{"formula": "G-phase MnAl12", "case": "at 20 gigapascals", "xc": "GGA-PBEsol", "D(E) averaged from about 0.4 eV below to about 0.4 eV above EF [states/eV per atom]": 0.238}
{"formula": "paramelaconite (Cu4O3)", "case": "under uniaxial strain of -0.75% in the [100] direction", "experiment": "Cu4O3 (I41/amd): ordered moment 0.46 μB (for Cu, on Cu²⁺, the only magnetic site, by neutron diffraction, on a natural single crystal)", "xc": "GGA-PBEsol", "D(E) averaged from about 0.4 eV below to about 0.4 eV above EF [states/eV per atom]": 0.443, "spin polarisation of the electronic states near the Fermi level [%]": 3.81, "largest local spin magnetic moment μ_spin [μ_B]": 0.277}
{"formula": "trigonal Zr4S5Se2Te", "sg": "P3m1, no. 156", "case": "at 4 gigapascals", "xc": "r2SCAN+D3(BJ)", "remark": "doubtful: the average over energy may be far from the value at the Fermi level itself, and can even change the other way", "D(E) averaged from about 0.4 eV below to about 0.4 eV above EF [states/eV per atom]": 0.371}
{"formula": "orthorhombic Cu2CdSiTe4", "sg": "Aem2, no. 39", "xc": "r²SCAN", "D(E) averaged from about 0.4 eV below to about 0.4 eV above EF [states/eV per atom]": 0.244, "Voigt–Reuss–Hill shear modulus [GPa]": 18.86, "Hill-averaged Young's modulus [GPa]": 50.18, "Poisson's ratio (Voigt–Reuss–Hill average)": 0.330, "longitudinal sound velocity vl (polycrystalline) [km s⁻¹]": 3.613, "vt (polycrystal) [km s⁻¹]": 1.818}
{"formula": "magnesioferrite (MgFe2O4)", "experiment": "ordered moment 3.89 μB (spinel, for Fe, Fe3+ on tetrahedral A site, 14 mol% Mg on A sites, neutron diffraction)", "xc": "DFT-LDA", "remark": "not the ground state", "D(E) averaged from about 0.4 eV below to about 0.4 eV above EF [states/eV per atom]": 1.022, "spin polarisation of the electronic states near the Fermi level [%]": -14.79, "largest local spin magnetic moment μ_spin [μ_B]": 3.397}
{"formula": "cubic Nb4V4Ru4Al3Ga", "sg": "P-43m, no. 215", "xc": "r²SCAN", "D(E) averaged from about 0.4 eV below to about 0.4 eV above EF [states/eV per atom]": 0.176, "spin polarisation of the electronic states near the Fermi level [%]": -27.34, "largest local spin magnetic moment μ_spin [μ_B]": 2.333}
{"formula": "monoclinic Ir8Ni3 intermetallic", "sg": "C2/m, no. 12", "case": "under uniaxial strain of -0.75% in the [001] direction", "xc": "r²SCAN", "D(E) averaged from about 0.4 eV below to about 0.4 eV above EF [states/eV per atom]": 1.147, "E_strained − E_unstrained [meV/atom]": 0.813, "uniaxial stress (+ tensile, − compressive) [GPa]": -2.484}
{"formula": "monoclinic HfZr2PdNi3Sb4", "sg": "Pm, no. 6", "case": "-1.6% biaxial strain parallel to (001)", "xc": "r²SCAN", "D(E) averaged from about 0.4 eV below to about 0.4 eV above EF [states/eV per atom]": 0.446, "E_strained − E_unstrained [meV/atom]": 5.292, "half-trace of the in-plane stress tensor (compression negative) [GPa]": -2.703}